1. K3Cr2VTe6 [C2/m]: r2SCAN+rVV10 atomic volume 29.1 Å3/atom
2. Ru4LaP12 [Im-3]: r2SCAN incompressibility 174 GPa; vs expt.: bulk modulus = 172 GPa (filled skutterudite)
3. SnNi2P [Pnma], Sn-119 Moessbauer spectrometry: r2SCAN tin isomer shift referenced to SnO2 or CaSnO3 2.02 mm/s, quadrupole splitting ΔEQ of Sn -1.29 mm/s, zz component of the Sn electric-field-gradient tensor in its principal axis system 14.5 ×10²¹ V/m², Sn-site field-gradient asymmetry parameter 0.69
4. K3Cu3Nb2S8 [C2/c]: r2SCAN+rVV10 incompressibility 21 GPa
5. NpLi2Br6 [P-31c]: r2SCAN+rVV10 atomic volume 28.1 Å3/atom
6. AgCa2Ge [P4/mmm]: r2SCAN width of the hyperbolic region 0.18 eV, mean imaginary part of the interband dielectric function from 800 to 2500 nm 31
7. TiNbMoRh [P4mm]: r2SCAN dip position in the reflection spectrum 400 nm, reflectivity at the bottom of the spectral dip 50 %
8. C3H4N2S [Pbca]: r2SCAN+rVV10 atomic volume 10.2 Å3/atom; vs expt.: volume = 10.63 Å³/atom (100 K, diffraction)
9. IrCoSrGe2 [I-4m2]: r2SCAN number of electrons in occupied 4p states per Ge atom 3.1, centroid of the occupied Ge 4p PDOS (EF = 0) -3.57 eV
10. RuAgCl6 [R-3]: r2SCAN shifted to the HSE06 gap refractive index at 589 nm (E ⊥ c) 2.08, refractive index nc at 589 nm 2.05
11. InTaTe2O8 [Pca21]: r2SCAN number of electrons in occupied 5s states per Te atom 1.4, VBM-referenced center of mass of the occupied Te 5s partial DOS -8.67 eV, number of electrons in occupied 5p states per Te atom 1.8, VBM-referenced center of mass of the occupied Te 5p partial DOS -4.85 eV, number of electrons in occupied 2p states per O atom 4.9, VBM-referenced center of mass of the occupied O 2p partial DOS -3.16 eV
12. Bi2PdSe4O12 [P21/c]: r2SCAN atomic volume 15.8 Å3/atom
13. SnZnCa2 [Amm2], Sn-119 Moessbauer spectrometry: r2SCAN tin isomer shift referenced to SnO2 or CaSnO3 1.86 mm/s, quadrupole splitting ΔEQ of Sn -0.71 mm/s, zz component of the Sn electric-field-gradient tensor in its principal axis system 7.97 ×10²¹ V/m², Sn-site field-gradient asymmetry parameter 0.68
14. GeTaF7 [P21]: HSE06 computed minimum direct energy gap 5.88 eV, computed fundamental gap including spin–orbit effects 5.69 eV, computed smallest direct gap including spin–orbit coupling (SOC) 5.81 eV
15. CaCo2 [Fd-3m]: r2SCAN μ_0M_s 0.70 T, spin polarization at EF -63 %
16. pyrochlore Sn2Sm2O7: r2SCAN number of electrons in occupied 2p states per O atom 5.0, VBM-referenced center of mass of the occupied O 2p partial DOS -1.93 eV
17. C13H14N2O6 [P1]: r2SCAN+rVV10 Bader volume averaged over C sites 8.4 Å³, Bader volume averaged over H sites 5.6 Å³, Bader volume averaged over O sites 16.3 Å³, Bader volume averaged over N sites 12.8 Å³
18. TmZn12 [I4/mmm]: r2SCAN real relative permittivity (n² − k²) at 633 nm 3.0, imaginary part of the dielectric function at 633 nm 34
19. Y2Br2F [C2/m]: r2SCAN+rVV10 shifted to the HSE06 gap refractive index in the long-wavelength limit 2.74, ε_inf 7.53, n(589 nm) 2.00, long-wavelength Δn 0.287, birefringence (λ = 589 nm) 0.973, photon energy hν at the 1 per micron onset of direct absorption 1.20 eV
20. Mg4As3 [I-43d]: r2SCAN orbital-resolved DOS at EF for As 4s (eV⁻¹ per As atom) 0.008, orbital-resolved DOS at EF for As 4p (eV⁻¹ per As atom) 1.77
21. C13H15N3O2 [P-1]: r2SCAN+rVV10 computed band-gap energy 2.52 eV
22. GaNi5As2 [Immm]: r2SCAN width of the hyperbolic region 0.00 eV, mean imaginary part of the interband dielectric function from 800 to 2500 nm 44
23. ZnAuSc2 [P4/mmm]: r2SCAN zz component of the Sc electric-field-gradient tensor in its principal axis system -1.62 ×10²¹ V/m², Sc-site field-gradient asymmetry parameter 0.84, Sc NQCC (absolute value) 8.64 MHz, highest nuclear quadrupole resonance frequency of scandium 1.71 MHz, zz component of the Zn electric-field-gradient tensor in its principal axis system -2.24 ×10²¹ V/m², Zn-site field-gradient asymmetry parameter 0.00
24. β-Cu4BaS3: r2SCAN shifted to the HSE06 gap refractive index in the long-wavelength limit 2.87, ε_inf 8.23, n(589 nm) 3.14, long-wavelength Δn 0.244, birefringence (λ = 589 nm) 0.262, photon energy hν at the 1 per micron onset of direct absorption 1.47 eV